## In2Cu2MgS5 (Cm)
HSE06 hybrid DFT results
theoretical band gap: 0.83 eV

## NiAs-type MgTe
M06-SX results
theoretical band gap: 1.71 eV
measured: MgTe (F-43m): band gap = 3.5 eV (quoted in the Experimental column of Table 1)